* Si2N2O (#36), at 16 GPa: DFT (LDA) V/N 9.9 Å³ per atom; vs lab value: Si2N2O (Cmc21) at ambient pressure: volume 11.76 Å³/atom (diffraction)
* TlAlPAs (Pmm2): BLYP bulk modulus K 47 GPa
* WVS2Te2, sheet: DFT (r2SCAN) DOS within ~0.2 eV of E_F 0.334 states/eV per atom, near-E_F spin polarization -39.49 %, highest spin magnetic moment among all atomic sites 0.787 μB
* ordered CsCl0.5Br0.5 (#99), under biaxial strain of -1.5% in the (001) plane, other dimensions fixed: DFT (PBE) strain energy 2.594 meV per atom, mean in-plane normal stress in the tension-positive convention -0.563 GPa
* cubic perovskite YAlO3 (#221): optB88-vdW electron effective mass m* 0.47 m_0
* CoPd (#166), (10-10) biaxial strain, ε = -0.75%: MACE-MPA-0 (machine-learned potential) V/N 13.3 Å³ per atom
* LiAlO2 (#156): DFT (r2SCAN) ρ 2.781 g/cc, ⟨d_NN⟩ 1.767 angstrom, cell parameter a 3.044 angstrom, unit cell dimension c 4.904 angstrom, avg. NN distance at the Li site (4 neighbors) 1.901 angstrom; vs lab value: LiAlO2 (phase not stated): density 2.55 g/cm³
* EuIr12B6 (#166): PBE+U cell parameter a 10.30 angstrom, unit cell dimension c 8.222 angstrom
* TiO2 (#137), at the lattice parameters of HfO2: r2SCAN+SOC electron effective mass m* 0.77 m_0; vs lab value: unstrained TiO2 (anatase, I41/amd): electron mass 1 m_e (single crystal)
* δ-MoN (#186): DFT (PBE) V/N 10.2 Å³ per atom; vs lab value: volume 10.01 Å³/atom (diffraction)
* ordered ScTa0.5Nb0.5Se3 (#146): SevenNet-0 (machine-learned potential) V/N 22.9 Å³ per atom
* Ga3P2Bi (#119): PET-OMAD-S (machine-learned potential) G_VRH 30.12 GPa, Hill-averaged Young's modulus 77.71 GPa, elastic constant C11 101.1 GPa, elastic constant C12 36.89 GPa, elastic constant C13 47.03 GPa, elastic constant C33 91.40 GPa